Calculated properties

compound & space group & case & theory & remark & calculated VBM–CBM gap [eV] & measured \\
\hline
Cu2 Ni3 Sn2 & Cm & sheared by +4.5% between the [100] and [010] axes & DFT (LDA) & - & 0.00 & - \\
CBrN & Pmmn & - & HSE06+D3 & - & 6.49 & - \\
Mn6 N1 O1 & R$\bar{3}$ & - & hybrid DFT (HSE06) & not the ground state; doubtful & 0.00 & - \\
rock-salt PbTe & Fm-3m & - & hybrid DFT (HSE06) & - & 1.22 & band gap = 0.31 eV (rock salt, 300 K) \\
Al2 O6 Pb1 Zr1 & R32 & - & GW (G0W0 from r2SCAN) & - & 3.98 & - \\
C$_{16}$H$_{11}$IO & P1 & - & HSE06+D3 & - & 3.03 & - \\
Mo2 Te6 Ti1 & C2/m & - & r2SCAN+rVV10 & - & 0.00 & - \\
La1 Li1 O4 Ti1 & P4/nmm & at 9 gigapascals & vdW-DF-C09 & - & 2.74 & - \\
Bi3SbV4O16 & P2 & +1.6% biaxial strain in the (100) plane, other dimensions held & revM06 & - & 4.95 & - \\
Ba1 Fe1 O8 S2 & P$\bar{3}$m1 & -1.5% uniaxial deformation along [0001] & DFT (PBEsol) & - & 0.00 & - \\
SrZnIn3 & I4mm & - & r2SCAN+D3(BJ)+SOC & - & 0.00 & - \\
MgTaCo2 & Fm-3m & on the lattice of MgTaIr2 & DFT (LDA) & - & 0.00 & - \\
Hf2 Nb1 S8 Zr1 & P3m1 & -1.6% uniaxial deformation along [1$\bar{1}$00] & HSE06+D3(BJ) & - & 0.00 & - \\
Na4C4P3N & Fmm2 & C2 order & DFT (LDA) & - & 2.44 & - \\
Pb4SnSe2Te3 & R3m & - & hybrid DFT (HSE06) & - & 0.72 & - \\
Ni1 Ta2 W3 & C2 & at 8 gigapascals & HSEsol & - & 0.00 & - \\
A15 Ti3Ir & Pm-3n & -1% uniaxial strain along [001] & OFR2 & - & 0.00 & unstrained Ti3Ir (Pm-3n): band gap = 0 eV (a metal, no gap) \\
Si4 Sn1 & I4$_{1}$/amd & - & hybrid DFT (HSE06) & - & 0.78 & - \\
Ca1 Ni1 Si2 & P6$_{3}$/mmc & -1% uniaxial deformation along [0001] & DFT (LDA) & - & 0.00 & - \\
carbon dioxide (CO$_{2}$) & Pbcn & - & DD-r2SCANH & - & 12.04 & - \\
delafossite InAgO$_{2}$ & R$\bar{3}$m & sheared by +2.25% between the [1$\bar{1}$00] and [11$\bar{2}$0] axes & HSE12s & - & 1.83 & unstrained InAgO2 (3-layer polytype, R-3m): band gap = 2.05 eV (powder, diffuse reflectance) \\
Hf4 N3 & C2/m & biaxial ε$_{∥}$ = -1%, (001) plane & hybrid DFT (HSE06) & - & 0.00 & - \\
Hg2 S1 Se2 Zn1 & P3m1 & at 6 gigapascals & r2SCAN+D3(BJ) & - & 0.00 & - \\
Ag1 Gd1 Mg2 & I4/mmm & at 1.5 gigapascals & hybrid DFT (HSE06) & - & 0.00 & - \\